rock-salt strontium telluride(110) slab in Fm-3m, no. 225, 4.8 Å thick layer by HSE06+D3(BJ) → calculated E_g 3.0 eV; vs experimental value: bulk SrTe (Fm-3m): smallest direct gap = 3.6 eV (optical spectroscopy)
trigonal Y₂CH₂ in P-3m1, no. 164 by r²SCAN → N(E) within ~0.4 eV of E_F 0.093 states/eV per atom
hexagonal W₃Ta₂N₅ in P-6m2, no. 187, Hf_W center (site 2 of 2), site fraction 1/12 by GGA-PBE → a-axis lattice constant 2.918 angstrom, c lattice constant 14.46 angstrom, avg. dopant–NN distance (6 neighbors) 2.262 angstrom, ΔV_atom/V_atom 0.563 %
tetragonal Pd₂SrAs₂(100) slab in I4/mmm, no. 139, 4.4 Å thick layer by SevenNet-0 (machine-learned potential) → specific surface energy 0.5 J/m^2
monoclinic SnCu₂MgSe₄(100) slab in C2/m, no. 12, 19.0 Å thick layer by GGA-PBEsol (remark: doubtful: it includes the strain energy of another functional's geometry) → specific surface energy 0.2 J/m^2
orthorhombic ordered LiGaTe₁.₅Se₀.₅ in Fmm2, no. 42 by PET-OMat-S (machine-learned potential) → VRH shear modulus G 15.22 GPa, polycrystalline Young's modulus (Hill) 39.11 GPa, largest normal-mode wavenumber at the simulation cell's Brillouin-zone center 346.8 cm⁻¹, LiGaSe₂–LiGaTe₂ mixing energy (P-4m2 endmembers as reference) 6.437 meV/atom, Poisson's ratio (Voigt–Reuss–Hill average) 0.285, polycrystalline longitudinal sound velocity 3.366 km s⁻¹
W2Mo3 in C2/m, (100) surface, 12.9 Å film by WC → calculated E_g 0.0 eV
2H-WSSe in P63mc, neutral S-on-W antisite, 24-atom cell by PBE+rVV10L (remark: doubtful: the moment doesn't fit the electron count, so bands are partly filled on this k-mesh) → M_tot per cell 0.568 μ_B, largest on-site spin moment 0.083 μ_B
orthorhombic ordered CuIn₀.₅Al₁.₅(110) slab in Fmm2, no. 42, 8.7 Å thick layer by PET-OMat-S (machine-learned potential) → specific surface energy 0.8 J/m^2
Li2BrCl in Imma, Se substituting for Br (site 1 of 2), 1 in 8 by WC → M_tot per cell 1 μ_B, largest on-site spin moment 0.664 μ_B
monoclinic AlMn₂Sb in P2₁, no. 4 by r²SCAN (remark: doubtful: it includes the strain energy of another functional's geometry) → E_form 0.0 eV per atom
tetragonal NiLaSi(110) slab in I4₁md, no. 109, 5.9 Å thick layer by PET-OMAD-S (machine-learned potential) → specific surface energy 1.0 J/m^2
GaPO4 in I-4, (100) surface, 9.9 Å film by PBE0@PBE → EA 4.3 eV
monoclinic ordered In₀.₂₅Ga₀.₇₅Se in Cm, no. 8, 2D slab, layer number N = 1 by r2SCAN+rVV10 → calculated E_g 2.3 eV
Pb2Pt2S3Se5, sheet by GGA-PBE → calculated E_g 0.6 eV
orthorhombic Ni₅CoPt₂ in Immm, no. 71 by GGA-PBEsol → volume 12 Å³/atom
delta-WN in P-6m2, (11-20) surface, 8.5 Å film by GGA-PBE → N(E) within ~0.2 eV of E_F 0.514 states/eV per atom
monoclinic ordered Ga₀.₃₇₅Al₀.₆₂₅Sb₀.₂₅As₀.₇₅ in Cm, no. 8 by PET-OMat-S+D3(BJ) (machine-learned potential) → VRH shear modulus G 36.69 GPa, polycrystalline Young's modulus (Hill) 92.70 GPa, largest normal-mode wavenumber at the simulation cell's Brillouin-zone center 366.4 cm⁻¹, Ga₃Al₅Sb₈–Ga₃Al₅As₈ mixing energy (Cm endmembers as reference) 13.43 meV/atom, Poisson's ratio (Voigt–Reuss–Hill average) 0.263, empirically predicted hardness H_V 5.541 GPa
monoclinic YTaO₄ (yttrium tantalate) in P2₁, no. 4, (100)-oriented surface, 15.3 Å thick layer by GGA-PBEsol → EA 4.0 eV
monoclinic ordered Hf₀.₇₅Zr₀.₂₅S₂ in C2/m, no. 12, Br_S center (site 1 of 4), 12.5% Br doping by TASK (remark: doubtful) → M_tot per cell 0.485 μ_B, largest on-site spin moment 0.161 μ_B
monoclinic ordered MoS₀.₇₅SeTe₀.₂₅ in Cm, no. 8, neutral Te_Se center (site 4 of 4), simulation box of 24 atoms by optB88-vdW → calculated largest eigenvalue gap in the neighborhood of the Fermi level 0.712 eV, calculated gap between the highest occupied and lowest unoccupied levels 0.712 eV
hexagonal TaSiC₂ in P6₃mc, no. 186, N_C center (next to 3 Si and 1 Ta), site fraction 1/16 by GGA-PBE → a-axis lattice constant 3.195 angstrom, c lattice constant 11.19 angstrom, avg. dopant–NN distance (4 neighbors) 2.011 angstrom, ΔV_atom/V_atom -0.538 %
monoclinic GaCuSTe in Pm, no. 6 by PBE+D3(BJ) → E_form -0.1 eV per atom
alpha-PbO2-type titania(100) slab, 9.1 Å thick layer by HSEsol → EA 5.0 eV; vs experimental value: TiO2 (rutile, P42/mnm): electron affinity = 3.9 eV (approximate)